r²SCAN predicts that the neutral Ge vacancy in Sr3Ga3Ge2TaO14 [P321] (46-atom cell, from the pure elements) has an E_f of 11.25 eV.
r2SCAN-L predicts that the neutral H interstitial in GeS (germanium monosulfide) [Amm2] (24-atom cell) has a density of states N(E) averaged over approximately EF ± 0.4 eV of 0.150 states/eV per atom.
r2SCAN+rVV10 predicts that an ultrathin sheet of Bi4Sb2Se4Te5 [Cm] (2 layers) has a calculated direct band gap of 0.684 eV.
MACE-MPA-0 (machine-learned potential) predicts that Zn substituting for In in La6In2CO [Fm-3m] (1 in 8) has a ΔE_sub of 1.10 eV.
As measured, bulk SrZn2Ge2 (I4/mmm) has a band gap of 0 eV (metallic, no gap). HSE06 gives a (100)-oriented surface of SrZn2Ge2 [P4/nmm] (8.7 Å film) a calculated band gap of 0.00 eV.
rMS-RPBEl gives an ultrathin sheet of Zr2TiTe6 [C2/m] (1 layer) (remark: doubtful: it includes the strain energy of another functional's geometry) an E_form of -0.87 eV/atom.
r²SCAN gives a film, in (001) orientation, of HfZrCuSi4 (about 7 Å thick (on the ordered crystal's own axes)) a calculated band gap of 0.00 eV.
vdW-DF gives Bi3O4Br [P4/mmm] a calculated largest spacing between adjacent energy levels near the Fermi level of 1.018 eV and a calculated gap between the highest occupied and lowest unoccupied levels of 1.018 eV.
Experimentally, undoped LiCl (Fm-3m) has a band gap of 9.5 eV (approximate, exciton absorption not clearly separated, optical absorption). DD-r2SCANH gives a neutral H interstitial in LiCl [P63/mmc] (48-atom cell) (remark: doubtful) a calculated largest spacing between adjacent energy levels near the Fermi level of 5.603 eV.
r²SCAN predicts that the neutral C interstitial in Sc2TeSe [P-6m2] (48-atom cell, from the pure elements) has an E_f of 1.73 eV.
PET-MAD-S 1.6 (machine-learned potential) gives a neutral Pd antisite on the Sn site in LaPdSn [P31m] (27-atom cell, from the pure elements) an E_f of 0.54 eV.
vdW-DF-cx gives the neutral Si vacancy (site 2 of 2) in SnGe3Si [Cm] (30-atom cell, from the pure elements) (remark: doubtful: it includes the strain energy of another functional's geometry) an E_f of 2.01 eV.
r2SCAN+D3(BJ) gives a neutral Se vacancy (site 2 of 2) in TaSe2H [R3m] (28-atom cell, from the pure elements) an E_f of 2.81 eV.
PBEsol gives Fe on the Zn site in zincblende zinc(II) oxide (1 in 16) a ΔE_sub of 1.34 eV.
r²SCAN predicts that a (110)-oriented surface of Ti2ZnAl [P4/mmm] (7.9 Å film) has a surface energy σ of 1.84 J/m2.
r²SCAN predicts that Fe on the Ni site in Nb4NiInC2 [P-6m2] (1 in 4) (remark: doubtful) has a M_tot per cell of 1.736 Bohr magnetons.
r²SCAN gives the neutral W vacancy (8-fold site) in Ta3W2Mo [Pm] (36-atom cell, from the pure elements) an E_f of 4.26 eV.
PBEsol gives the (100) surface of CsCuF3 [I4/mcm] (6.5 Å film) a vacuum work function of 5.69 eV.
HSE06 gives a (11-20)-oriented surface of CsYSnCl6 [P312] (7.2 Å film) (remark: doubtful: it includes the strain energy of another functional's geometry) a surface energy σ of 0.12 J/m2.
LDA predicts that Ni2Pd2CuAg [P-1] has a calculated band gap of 0.00 eV.
PBEsol gives Se on the Cu site in stannite Cu2ZnSiTe4 [I-42m] (1 in 10) a ΔE_sub of 1.56 eV.
vdW-DF3-opt1 predicts that Rb2CdPb [Cmcm] has a calculated gap between the highest occupied and lowest unoccupied levels of 0.058 eV.
optB86b-vdW predicts that a (10-10)-oriented surface of Ti6ZnTe2 [P-62m] (18.3 Å film) has a calculated band gap of 0.00 eV.
PBEsol predicts that Bi on the Sn site in AgCu2SnSe4 [I-42m] (1 in 4) has a density of states N(E) averaged over approximately EF ± 0.4 eV of 0.480 states/eV per atom.
revTPSS predicts that Fe4PdPtB4 [P4/m] has a calculated band gap of 0.00 eV.
HISS+SOC gives a (101)-oriented surface of Ca3W2N6 [I4/mmm] (11.4 Å film) (remark: doubtful: this k-mesh is coarse for a metal) an ionization potential (IP) of 4.70 eV.
r²SCAN gives Mg substituting for Al (site 3 of 4) in GaAl2N2P [P3m1] (1 in 16) an a of 3.345 angstrom, a unit-cell edge length c of 16.84 angstrom, an average distance from the impurity site to the 3 nearest atoms of 2.111 angstrom and an atomic volume change ΔΩ/Ω0 of 0.607 %.
PBEsol gives a (11-20)-oriented surface of Y2PtTe [R3m] (10.3 Å film) a calculated band gap of 0.00 eV.
HSEsol predicts that RbAgO2 [Pmmm] has a calculated largest spacing between adjacent energy levels near the Fermi level of 2.318 eV and a calculated gap between the highest occupied and lowest unoccupied levels of 2.318 eV.
MS1 predicts that the neutral Zn vacancy (next to 2 Ni and 8 Zn) in YNiZn11 [P-1] (26-atom cell, from the pure elements) (remark: doubtful: it includes the strain energy of another functional's geometry) has an E_f of 1.28 eV.
vdW-DF2 gives a (11-20)-oriented surface of ZnHfN2 [P3m1] (6.5 Å film) (remark: doubtful: it includes the strain energy of another functional's geometry) a surface energy σ of 1.47 J/m2.
PBEsol predicts that Hf on the Ti site in MoSi2-type Ti2Pd (1 in 18) has a density of states N(E) averaged over approximately EF ± 0.4 eV of 0.759 states/eV per atom.